Computed values

Formula & Symmetry & Case & observed & Method & Remark & Result \\
\hline
Cu$_3$TaS$_2$Te$_2$ & Cmm2 & under 6 GPa & - & HSE06 & - & computed band gap E$_g$ 1.7 eV \\
D022 niobium trialuminide & - & uniaxially strained by -0.5% along [100] & - & r2SCAN & - & volume 16 Å3/atom \\
ZrTiVSi$_6$ & Cm & - & - & PET-OMAD-S (machine-learned potential) & doubtful: it relaxed to a cell whose proportions differ from the given one's by over 8% & VRH shear modulus G 40.19 GPa; Hill Young's modulus E$_H$ 109.7 GPa; ν$_{VRH}$ 0.364; longitudinal wave speed c$_L$ in a polycrystal 6.386 km s⁻¹; aggregate shear-wave velocity V$_S$ 2.951 km s⁻¹; Θ$_D$ (elastic) 407.4 K \\
AgAl$_2$O$_3$Br & Cm & - & - & optB88-vdW & - & electron effective mass m* 0.31 mₑ \\
CdIrZn$_2$ & I$\bar{4}$m2 & - & - & r2SCAN & - & electronic density of states near the Fermi level (within about 0.2 eV) 0.325 states/eV per atom; avg. Fermi velocity v$_F$ 6.832 10⁵ m/s; directionally averaged bare plasma frequency 5.234 eV; bare in-plane plasma frequency ω$_p$,ab 5.298 eV; c-axis unscreened plasma energy 5.103 eV; ρ × λ (directional average) 12.83 10⁻¹⁶ Ω m² \\
Sn2GeSiAs4 & I-42m & - & - & r2SCAN+SOC & - & electronic density of states near the Fermi level (within about 0.2 eV) 0.360 states/eV per atom \\
Rh$_2$Pt & Immm & - & - & PBEsol & without LO-TO splitting & highest optical phonon frequency at Γ 199 cm⁻¹ \\
BaSrCu$_3$O$_5$ & Amm2 & -3% biaxial strain in (001), no Poisson relaxation & - & PBEsol & - & lowest zone-center optical phonon frequency (negative if imaginary) 55.37 cm⁻¹ \\
VPt & P4/mmm & (100) in-plane biaxial strain of +3% & unstrained VPt (P4/mmm): a = 2.694, c = 3.88 Å (diffraction) & r2SCAN & - & c 4.003 Å; density 13.90 g/cm3; mean NN distance 2.656 Å; shortest Pt–neighbor distance in the first coordination shell 2.656 Å; longest Pt bond length in the first coordination shell 2.771 Å; strain perpendicular to the (100) plane -1.051 % \\
Sn$_3$Pb$_6$Si & R3m & - & - & LDA & - & computed band gap E$_g$ 0.0 eV \\
PbGe$_2$S$_2$Se & Cmc2$_1$ & - & - & LDA & doubtful: it includes the strain energy of another functional's geometry & formation energy -0.3 eV/atom \\
MgYScPt$_2$ & I$\bar{4}$m2 & +1.5% biaxial strain in (001), no Poisson relaxation & - & PET-OMat-S (machine-learned potential) & - & lowest zone-center optical phonon frequency (negative if imaginary) 49.45 cm⁻¹ \\
MgTaN$_2$ & R$\bar{3}$m & - & - & WC & - & electronic density of states near the Fermi level (within about 0.4 eV) 0.277 states/eV per atom \\
BaCd$_2$AgGe & I4mm & - & - & BLYP & - & electronic density of states near the Fermi level (within about 0.2 eV) 0.373 states/eV per atom \\
Ca3GaO & Pm-3m & - & - & MACE-MPA-0 (machine-learned potential) & - & formation energy -1.4 eV/atom \\
Sr$_3$BAsO$_3$ & P6$_3$/mmc & - & - & PBEsol & doubtful & m$_h$* (harmonic average over directions) 1.043 mₑ \\
TaNiAl & Imma & on the lattice of TaAgAl & - & PBEsol+DMFT & - & highest long-lived on-site d-electron moment in the paramagnetic (PM) phase 0.155 Bohr magnetons; largest instantaneous d-shell magnetic moment 1.054 Bohr magnetons; mass enhancement factor 1.238 \\
Rb$_2$TeO$_2$F$_4$ & I4/m & uniaxially strained by -1.6% along [001] & - & SevenNet-l3i5 (machine-learned potential) & - & volume 21 Å3/atom \\
InPS$_3$Se & P1 & uniaxially strained by -3% along [001] & - & N12 & - & volume 25 Å3/atom \\
Rb$_2$NaInF$_6$ & I4/m & +3.6% biaxial strain in (110), no Poisson relaxation & - & PBEsol & - & mean clamped-ion dielectric constant 2.133; mean long-wavelength refractive index 1.461 \\
B$_4$PAsSb$_2$ & Pmm2 & - & - & PET-OMat-S (machine-learned potential) & - & VRH shear modulus G 95.69 GPa; Hill Young's modulus E$_H$ 225.1 GPa; ν$_{VRH}$ 0.176; Vickers hardness (empirical model) 14.45 GPa; longitudinal wave speed c$_L$ in a polycrystal 6.801 km s⁻¹; aggregate shear-wave velocity V$_S$ 4.264 km s⁻¹ \\
Ir & R-3m & - & Ir (Fm-3m): volume = 14.15 Å³/atom (diffraction) & GFN1-xTB (tight binding) & - & volume 15 Å3/atom \\
TiTaRe$_2$ & Pmmm & - & - & HSE06 & - & aggregate shear-wave velocity V$_S$ 2.724 km s⁻¹; Θ$_D$ (elastic) 364.1 K \\
TaNbW$_2$Mo$_8$ & P$\bar{1}$ & - & - & HSE06 & - & volume 16 Å3/atom \\
gadolinium orthovanadate (GdVO$_4$) & P4/nbm & uniaxially strained by -1% along [110] & - & r2SCAN & - & lowest zone-center optical phonon frequency (negative if imaginary) 104.8 cm⁻¹ \\
WZnAl$_2$ & I$\bar{4}$m2 & (001) in-plane biaxial strain of +2% & - & PBEsol & - & lowest zone-center optical phonon frequency (negative if imaginary) 136.7 cm⁻¹ \\
CdInGaSe$_2$Te$_2$ & C2 & under 4 GPa & - & r2SCAN & - & computed band gap E$_g$ 1.6 eV \\
NaMgTeI & P3m1 & - & - & PET-OMAD-S (machine-learned potential) & - & VRH shear modulus G 9.29 GPa; Hill Young's modulus E$_H$ 24.44 GPa; C11 38.46 GPa; C12 14.83 GPa; C13 13.15 GPa; C33 39.15 GPa \\
Cu & Fm-3m & - & a = 3.61 Å (fcc, 298 K), density = 8.933 g/cm³ (polycrystal, drawn wire) & r2SCAN & - & lattice constant a 3.581 Å; density 9.193 g/cm3; mean NN distance 2.532 Å; smallest separation between any copper atom and another atom 2.532 Å \\
SrIrSi & P4/nmm & - & - & r2SCAN & - & electron-phonon resistivity at 300 K 23 μΩ-cm \\
barium metatantalate (BaTa$_2$O$_6$) & Pbam & - & - & MACE-MPA-0 (machine-learned potential) & - & formation energy -3.2 eV/atom \\
Y$_2$ScAg$_3$O$_6$ & C2/m & - & - & r2SCAN & - & average nearest-neighbor distance around Ag (CN = 2) 2.064 Å \\